{"formula": "BaAgBi", "sg": "P-6m2", "xc": "PBEsol", "Debye temperature ΘD from the average sound velocity [K]": 176.6, "expt.": "BaAgBi (P63/mmc): Debye temperature = 173 K (single crystal, calorimetric, low-temperature Cp/T fit with T^3 and T^5 terms)"}
{"formula": "niobium molybdenum nitride (NbMoN₂)", "sg": "Pnnm", "xc": "PBEsol", "Debye temperature ΘD from the average sound velocity [K]": 724.0}